crystal, space group, experimental value, theory, result
IrEuBa₂O₆, C2/m, -, HSE06, calculated min. direct gap 1.14 eV
RbNbF₆ (rubidium hexafluoroniobate), R3̄, -, HSE06, calculated min. direct gap 7.66 eV; calculated energy gap including spin-orbit interaction 7.59 eV
ReFrO₄, I4₁/a, -, HSE06, calculated min. direct gap 5.96 eV; calculated energy gap including spin-orbit interaction 5.83 eV; calculated spin-orbit-corrected direct band-gap energy 5.83 eV
Bi₂Mg₂Yb, P3̄m1, "band gap 0.2 eV (powder, thermal gap from Arrhenius fit of intrinsic resistivity), band gap 0.3 eV (powder, thermal gap from Arrhenius fit of intrinsic resistivity)", HSE06, calculated min. direct gap 0.83 eV; calculated energy gap including spin-orbit interaction 0.23 eV; calculated spin-orbit-corrected direct band-gap energy 0.28 eV
C₅H₁₁ClN₄O, P2₁, -, r2SCAN+rVV10, calculated min. direct gap 4.25 eV
Sr2Mn2O5, Pbam, -, HSE06, calculated min. direct gap 3.16 eV
OsK₄O₄, I4/m, -, HSE06, calculated min. direct gap 2.32 eV
C24H40FeN2O4, P-1, -, r2SCAN+rVV10, calculated min. direct gap 3.01 eV